Cd<sub>2</sub>SeS (space group P3m1, trigonal); HSE06+D3; theoretical direct band gap 1.78 eV; theoretical electronic band gap E<sub>g</sub> with SOC included 1.67 eV; ρ 5.34 g/cm^3; signed distance to the hull of all other phases (positive above) 8 meV per atom
CuCd<sub>8</sub>Sb<sub>15</sub> (space group P1, triclinic); HSE06; theoretical direct band gap 0.74 eV
Cu<sub>2</sub>CdGeTe<sub>2</sub>Se<sub>2</sub> (space group C2, monoclinic); HSE06; theoretical direct band gap 0.74 eV; theoretical electronic band gap E<sub>g</sub> with SOC included 0.61 eV
Ag<sub>2</sub>BeSnSe<sub>4</sub> (space group I-4, tetragonal); HSE06; theoretical direct band gap 1.43 eV; theoretical electronic band gap E<sub>g</sub> with SOC included 1.37 eV
LiV(PO<sub>4</sub>)F (space group P-1, triclinic); HSE06; theoretical direct band gap 3.20 eV; ρ 3.25 g/cm^3; signed distance to the hull of all other phases (positive above) -20 meV per atom
Ag<sub>3</sub>AsSe<sub>4</sub> (space group Pmn2<sub>1</sub>, orthorhombic); HSE06; theoretical direct band gap 0.91 eV; theoretical electronic band gap E<sub>g</sub> with SOC included 0.88 eV
Cu<sub>2</sub>In<sub>2</sub>SeS<sub>3</sub> (space group C2, monoclinic); r2SCAN; theoretical direct band gap 0.29 eV; theoretical electronic band gap E<sub>g</sub> with SOC included 0.28 eV [measured: CuInS1.5Se0.5 (alloy, I-42d): band gap 1.3 eV (film, spray pyrolysis); CuInSe0.5S1.5 (alloy, I-42d): band gap 1.33 eV (film, 295 K, optical transmission)]
HfTi<sub>3</sub>O<sub>8</sub> (space group P2/c, monoclinic); HSE06; theoretical direct band gap 4.60 eV; theoretical electronic band gap E<sub>g</sub> with SOC included 4.48 eV; ρ 5.85 g/cm^3; signed distance to the hull of all other phases (positive above) 40 meV per atom
YIn(AsO<sub>4</sub>)<sub>2</sub> (space group I-4m2, tetragonal); HSE06; theoretical direct band gap 4.50 eV
kawazulite (Bi<sub>2</sub>Te<sub>2</sub>Se); HSE06; theoretical direct band gap 0.76 eV [measured: band gap 0.3 eV (kawazulite, rhombohedral tetradymite-type, single crystal, 295 K, infrared reflectance with Kramers-Kronig analysis)]
Ga<sub>4</sub>GeAs<sub>2</sub>Te (space group I-42m, tetragonal); HSE06; theoretical direct band gap 1.00 eV; theoretical electronic band gap E<sub>g</sub> with SOC included 0.84 eV
forsterite (Mg2SiO4) (space group Pnma); r2SCAN0; theoretical direct band gap 8.07 eV; ρ 3.29 g/cm^3; signed distance to the hull of all other phases (positive above) -26 meV per atom [measured: band gap 8.8 eV (forsterite, 298 K, approximate value), density 3.22 g/cm³ (forsterite, theoretical density)]
BaCaAlF7 (space group P2/c); HSE06; theoretical direct band gap 9.61 eV
zinc blende GeSi; HSE06; theoretical direct band gap 2.62 eV
BaAg<sub>2</sub>SnS<sub>4</sub> (space group I222, orthorhombic); HSE06; theoretical direct band gap 1.94 eV
Ga<sub>2</sub>Sn<sub>2</sub>O<sub>7</sub> (space group C2/c, monoclinic); HSE06; theoretical direct band gap 3.34 eV; theoretical electronic band gap E<sub>g</sub> with SOC included 3.34 eV; ρ 5.43 g/cm^3; signed distance to the hull of all other phases (positive above) 130 meV per atom
wurtzite MgTe (space group P6<sub>3</sub>mc, hexagonal); r2SCAN+rVV10; theoretical direct band gap 3.15 eV [measured: band gap 3.49 eV (β, wurtzite, direct)]
MgNb2O6 (space group P42/mnm); HSE06; theoretical direct band gap 3.66 eV; theoretical electronic band gap E<sub>g</sub> with SOC included 3.63 eV; ρ 4.99 g/cm^3; signed distance to the hull of all other phases (positive above) 36 meV per atom [measured: MgNb2O6 (Pbcn): optical gap 4.2 eV (single crystal, 15 K, optical absorption edge); MgNb2O6 (columbite, Pbcn): density 5.04 g/cm³]
Bi<sub>3</sub>AsTe<sub>6</sub> (space group P2<sub>1</sub>/m, monoclinic); r2SCAN+rVV10; theoretical direct band gap 0.44 eV; theoretical electronic band gap E<sub>g</sub> with SOC included 0.19 eV
CuCrAs<sub>2</sub>S<sub>6</sub> (space group P2<sub>1</sub>/c, monoclinic); HSE06; theoretical direct band gap 1.95 eV
MnSnI4 (space group C2/m); HSE06; theoretical direct band gap 2.78 eV
TlGaSe<sub>2</sub> (space group I4/mcm, tetragonal); HSE06; theoretical direct band gap 1.03 eV; theoretical electronic band gap E<sub>g</sub> with SOC included 0.83 eV [measured: TlGaSe2 (C2/c): band gap 1.93 eV (indirect)]
SrHfGeO5 (space group C2/c); HSE06; theoretical direct band gap 5.47 eV
RuAsTe (space group P2<sub>1</sub>/c, monoclinic); r2SCAN+rVV10; theoretical direct band gap 1.39 eV